Calculated properties

RbSc4Zr3N8 in P6_3/mmc | DFT-r2SCAN | net spin moment: 0.00 μB/atom
Ba2ScCl7 in P21 | DFT-r2SCAN | enthalpy of formation: -2.74 eV atom⁻¹
NaSr2NiCl3 in P4/mmm | r2SCAN+rVV10 | enthalpy of formation: -1.55 eV atom⁻¹
Sc2TaN3 in P6_3/mmc, (10-12) surface | DFT-r2SCAN | surface energy: 2.63 J/m^2
Cs2RbAl2AsSe3 in Pnma | DFT-HSE06 | calculated direct gap E_g^dir: 2.66 eV | calculated E_g (with SOC): 2.65 eV
Ti3AlC2 in P6_3/mmc, (0001) surface | DFT-r2SCAN | surface energy: 2.12 J/m^2
TiIrPt2 in P4/mmm, (111) surface | DFT-r2SCAN | electron work function: 5.32 eV
Na5Au3Hf4O12 in Cmcm | DFT-HSE06 | calculated bandgap: 3.29 eV
Cu4Si in P213, (110) surface | DFT-r2SCAN (remark: on (110), next to Cu) | dissociative adsorption barrier of gas-phase CH4 (r2SCAN): 1.31 eV | energy barrier for CH4 dissociation from the molecularly adsorbed state (r²SCAN): 1.38 eV | r²SCAN transition state energy for dissociative chemisorption of CH4: 1.31 eV
Na5WSbSe8 in C2 | r2SCAN+rVV10 | average volume per atom: 27.5 A^3/atom
Mg24Pt16Zn9 in R3m | DFT-r2SCAN | net spin moment: 0.00 μB/atom
CdSiAs2 in Pna2_1 | DFT-r2SCAN | mass per unit volume: 5.02 g cm⁻³ | energy above the convex hull of competing phases: -44 meV per atom | crystal binding energy relative to isolated atoms: 3.07 eV atom⁻¹ [experiment: CdSiAs2 (chalcopyrite, I-42d): density 5.12 g/cm³ (X-ray density, X-ray diffraction)]
W(NH3)O3 in Pc, (011) surface | r2SCAN+rVV10 (remark: may be polar) | surface energy: 1.02 J/m^2
Co2B in Fddd | DFT-r2SCAN | site magnetic moment (max.): 1.47 Bohr magnetons | J_s: 1.24 T | spin polarization ratio at the Fermi energy (absolute value): 59 % | ferromagnetic stabilization energy relative to the lowest competing magnetic order: 61 meV per magnetic atom [experiment: Co2B (Al2Cu type, I4/mcm): saturation moment per atom 0.507 μB (bulk magnetic measurements); Co2B (tetragonal I4/mcm): ordered moment 0.76 μB (for Co, magnetization)]
RbLi2Bi2SbSe3S3 in C2/m | r2SCAN+rVV10 | mass per unit volume: 4.96 g cm⁻³ | energy above the convex hull of competing phases: 45 meV per atom | crystal binding energy relative to isolated atoms: 3.24 eV atom⁻¹
CaY4O4TeF4 in P4/mmm | DFT-r2SCAN | calculated bandgap: 1.46 eV
AgAuSe in C2/m | DFT-r2SCAN | enthalpy of formation: -0.13 eV atom⁻¹
YPaAs2 in P4/nmm, (001) surface, slab: large | DFT-r2SCAN | adsorption energy E_ads of H at the r2SCAN level: 0.74 eV | CO adsorption energy using the regularized-restored SCAN (r²SCAN) functional: -0.73 eV | r2SCAN adsorption energy of H relative to that of CO: 1.47 eV
CuPd7S8 in P2/m | DFT-r2SCAN | mass per unit volume: 6.40 g cm⁻³ | energy above the convex hull of competing phases: 10 meV per atom | crystal binding energy relative to isolated atoms: 3.95 eV atom⁻¹ | DOS(E_F): 0.26 per eV per atom
Pd7B4 in P2_1/c, (011) surface | DFT-r2SCAN | surface energy: 1.50 J/m^2
9R perovskite BaSiO3 | DFT-r2SCAN | average volume per atom: 11.8 A^3/atom
Na6Mg3Ge4Se12 in P2 | DFT-r2SCAN | average volume per atom: 24.1 A^3/atom
TlBi2In3S9 in P2_1/m | HSE06+D3 | net spin moment: 0.00 μB/atom
Y3SnN in P6_3/mmc | DFT-r2SCAN | shear modulus: 42 GPa | elastic modulus (E): 105 GPa
K2MgTe2 in Ibam | DFT-r2SCAN | B_0: 18 GPa
BiCu3Se4 in I-42m | DFT-r2SCAN | mass per unit volume: 6.36 g cm⁻³ | energy above the convex hull of competing phases: 38 meV per atom | crystal binding energy relative to isolated atoms: 3.24 eV atom⁻¹ | DOS(E_F): 0.56 per eV per atom
Ir10Au22Be15 in P2/m, (001) surface | DFT-r2SCAN (remark: on (001), next to Au) | dissociative adsorption barrier of gas-phase H2O (r2SCAN): 1.79 eV | energy barrier for H2O dissociation from the molecularly adsorbed state (r²SCAN): 2.02 eV | r²SCAN transition state energy for dissociative chemisorption of H2O: 1.79 eV | dissociative chemisorption energy of H2O with fragments on neighbouring sites at the r²SCAN level: 1.56 eV
rhombohedral GeTe | r2SCAN+rVV10 | average volume per atom: 27.2 A^3/atom [experiment: GeTe (Fm-3m): volume 26.81 Å³/atom (diffraction)]
MgSc2HfTe6 in P-31c | G₀W₀@r2SCAN (with r2SCAN's spin-orbit coupling added) | calculated G0W0+SOC direct band gap: 1.56 eV | calculated energy difference between the lowest direct and fundamental quasiparticle gaps (G₀W₀ including spin–orbit coupling): 0.66 eV
Sr6Cr2Ge3WO18 in P-3m1, ion: H, by: interstitial, directions: 1 | a learned potential (on structures that it relaxed and DFT didn't) | ML-potential diffusion barrier for interstitial hydrogen along the most favourable path: 0.33 eV
PtCr2O6 in P4_2/mnm | DFT-r2SCAN | mass per unit volume: 7.36 g cm⁻³ | energy above the convex hull of competing phases: -5 meV per atom | crystal binding energy relative to isolated atoms: 4.97 eV atom⁻¹ | DOS(E_F): 0.33 per eV per atom
YInAs in P4/nmm, (001) surface, slab: large | BEEF-vdW, on RPBE's structures | E_ads(H) from BEEF-vdW: 0.57 eV | ΔE_CO* (BEEF-vdW): -0.54 eV | ΔE_H* − ΔE_CO* (BEEF-vdW): 1.10 eV